- Sn2GeSiO8 [Cmm2, no. 35]: PBE+D3(BJ) average volume per atom 10.6 Å³/atom
- Al3AsSb2 [Imm2, no. 44], (001)-plane biaxial strain: +0.8%: PET-OMat-S (machine-learned potential) average volume per atom 28.1 Å³/atom
- rock-salt lithium iodide: PBE+D3 average volume per atom 26.1 Å³/atom; vs experiment: volume 27.00 Å³/atom (diffraction)
- scheelite-type lutetium orthovanadate: PET-OMAD-S (machine-learned potential) average volume per atom 11.3 Å³/atom; vs experiment: LuVO4 (I41/amd): volume 12.80 Å³/atom (298 K, diffraction)